Calculated properties

When unstrained ScNiSb (F-43m) is measured, the band gap is 0.38 eV (Arrhenius fit of resistivity). When cubic ScNiSb in F$\bar{4}$3m (using the LuNiSb cell parameters) is calculated with hybrid DFT (HSE06), the computed band gap is 0.39 eV.